First-principles data

r²SCAN predicts that Zn3Ag2 in #139 has an average volume per atom of 15.2 Å³ per atom.
r²SCAN gives Ta4Y10O25 in #6 an average volume per atom of 13.0 Å³ per atom.
r²SCAN gives PuCdBaO5 in #15 an average volume per atom of 17.6 Å³ per atom.
r²SCAN+rVV10 predicts that Ga2MnSe4 in #111 has an average volume per atom of 24.5 Å³ per atom. Measurements on Ga2MnSe4 (I-4) find a volume of 24.76 Å³/atom (diffraction).
r²SCAN predicts that RuZr3S6 in #148 has an average volume per atom of 19.5 Å³ per atom.
r²SCAN+U gives Ba2CaCu2HgO6 in P4/mmm an average volume per atom of 16.0 Å³ per atom.
r²SCAN gives GaZnPtRh in #216 an average volume per atom of 13.8 Å³ per atom.
r²SCAN gives Ga3Cu4La2Ge in #115 an average volume per atom of 18.3 Å³ per atom.
r²SCAN+rVV10 predicts that KTe6 in #15 has an average volume per atom of 34.7 Å³ per atom.
r²SCAN predicts that PrRhIn5 in P4/mmm has an average volume per atom of 23.7 Å³ per atom.
r²SCAN predicts that AlGaTi4 in #12 has an average volume per atom of 16.3 Å³ per atom.
r²SCAN gives AlFeHf in #189 an average volume per atom of 15.9 Å³ per atom.